Calculated properties

According to r2SCAN meta-GGA, Tl$_{4}$WO$_{5}$ (space group Pc) has a calculated bandgap of 2.33 eV.

Measurements on La2CdO2Se2 (P42/nmc) find a band gap of 3.3 eV (tetragonal, approximate). According to HSE06 hybrid DFT, La$_{2}$CdO$_{2}$Se$_{2}$ (space group P4$_{2}$/nmc) has a calculated bandgap of 3.10 eV.

At the r2SCAN meta-GGA level, Li$_{5}$Ca$_{2}$Zr$_{3}$N$_{7}$ (space group R3m) shows a calculated bandgap of 0.59 eV.

According to HSE06 hybrid DFT, TbHO (space group Pnma) (remark: 4f levels left out) has a calculated bandgap of 3.98 eV.

In experiments on PbS (Fm-3m), the band gap is 0.41 eV (direct). According to HSE06 hybrid DFT, PbS (space group I4$_{1}$/amd) has a calculated bandgap of 1.70 eV.

At the HSE06 hybrid DFT level, Li$_{2}$In$_{2}$SnSi (space group I$\bar{4}$2d) shows a calculated bandgap of 0.41 eV.

At the r2SCAN meta-GGA level, Pr2ZnO4 (space group Cmce) (remark: 4f levels left out) shows a calculated bandgap of 2.07 eV.

According to r2SCAN meta-GGA, Hf3Ni4Ge4 (space group Immm) has a calculated bandgap of 0.00 eV.

According to r2SCAN+U, MnFe$_{3}$F$_{12}$ (space group C2/c) has a calculated bandgap of 1.15 eV.

At the r2SCAN meta-GGA level, LiBaCuS$_{2}$ (space group I$\bar{4}$m2) shows a calculated bandgap of 1.01 eV.

According to GW (G₀W₀@r2SCAN), SnI$_{2}$F$_{2}$ (space group Cmce) (start: r²SCAN) has a calculated bandgap of 2.38 eV.

According to r2SCAN meta-GGA, NaPtSb (space group P213) has a calculated bandgap of 0.00 eV.

As measured, Ni3Al (Pm-3m) has a band gap of 0 eV (Cu3Au type, a metal, no gap). According to r2SCAN meta-GGA, gamma′-Ni$_{3}$Al (space group Pm$\bar{3}$m) has a calculated bandgap of 0.00 eV.

At the r2SCAN+U level, NiMn$_{2}$O$_{6}$ (space group Pnnm) shows a calculated bandgap of 1.71 eV.

At the DD-r2SCANH with spin-orbit coupling level, SrCu2S2 (space group C2/m) shows a calculated bandgap of 1.95 eV.

According to r2SCAN meta-GGA, TiVIn$_{2}$ (space group P4/mmm) has a calculated bandgap of 0.00 eV.

According to HSE06 hybrid DFT, BaBiO$_{2}$I (space group C2/m) has a calculated bandgap of 4.25 eV.

Measurements on BaPd2As2 (P4/mmm) find a band gap of 0 eV (a metal, no gap). According to r2SCAN meta-GGA, BaPd$_{2}$As$_{2}$ (space group P4/nmm) has a calculated bandgap of 0.00 eV.

According to HSE06 with spin-orbit coupling, TlBi2O4Br (space group P4/mmm) has a calculated bandgap of 2.11 eV.

At the r2SCAN+U level, CsCoO$_{2}$ (space group Cc) shows a calculated bandgap of 1.60 eV.

According to HSE06 hybrid DFT, Ba2GdWO6 (space group Fm-3m) has a calculated bandgap of 0.27 eV.

According to HSE06 hybrid DFT, CsCd2AlTe4 (space group C2221) has a calculated bandgap of 1.66 eV.

At the HSE06 hybrid DFT level, AgTe2I (space group P21/c) shows a calculated bandgap of 1.72 eV.

At the GGA-PBE level, ReOs$_{3}$ (space group P6$_{3}$/mmc) shows a calculated bandgap of 0.00 eV.

According to r2SCAN+rVV10, Ba$_{2}$SrSnN (space group R$\bar{3}$m) has a calculated bandgap of 0.00 eV.

In the lab, K2Cd(SeO3)2 (R-3m) shows a band gap of 4.77 eV (powder, UV-vis diffuse reflectance). At the HSE06 hybrid DFT level, K$_{2}$Cd(SeO$_{3}$)$_{2}$ (space group R$\bar{3}$m) shows a calculated bandgap of 5.35 eV.

At the HSE06 hybrid DFT level, PbF$_{4}$ (space group P4/nbm) shows a calculated bandgap of 3.46 eV.

At the r2SCAN+rVV10 level, Mn2CrHf2N5 (space group P21/m) shows a calculated bandgap of 0.42 eV.

At the r2SCANh level, K$_{3}$Sb$_{2}$(NO$_{3}$)$_{2}$F$_{7}$ (space group C2/m) shows a calculated bandgap of 4.68 eV.

At the r2SCAN meta-GGA level, Re$_{5}$CoAl$_{3}$ (space group Fmm2) shows a calculated bandgap of 0.00 eV.

At the HSE06 hybrid DFT level, VO (space group C2/m) shows a calculated bandgap of 3.26 eV.

At the r2SCAN meta-GGA level, Rh$_{3}$Zn (space group Pm$\bar{3}$n) shows a calculated bandgap of 0.00 eV.